Calculated properties

We ran r²SCAN on Sc5SbTe5 (C2/m) and found that its formation energy is -1.4 eV per atom.

When tau-Zr2Co21B6 is calculated with r²SCAN, the formation energy is -0.2 eV per atom.

We ran r²SCAN on CsSrH3 (Pm-3m) and found that its formation energy is -0.5 eV per atom.

We ran r2SCAN+rVV10 on InSbTe3 (R3m) and found that its formation energy is -0.3 eV per atom.

We ran r²SCAN on Cs2MgF4 (I4/mmm) and found that its formation energy is -3.3 eV per atom.

When Sr2(O2)F2 (C2/m) is calculated with HSE06+D3, the formation energy is -3.1 eV per atom.

When Ti2Ag (I4/mmm) is calculated with r²SCAN, the formation energy is 0.0 eV per atom. Measurements on it find a formation enthalpy of -6.901 kJ/mol (powder, direct synthesis calorimetry).

When Ca5Sb3Cl (P63/mcm) is calculated with r2SCAN+rVV10, the formation energy is -1.6 eV per atom.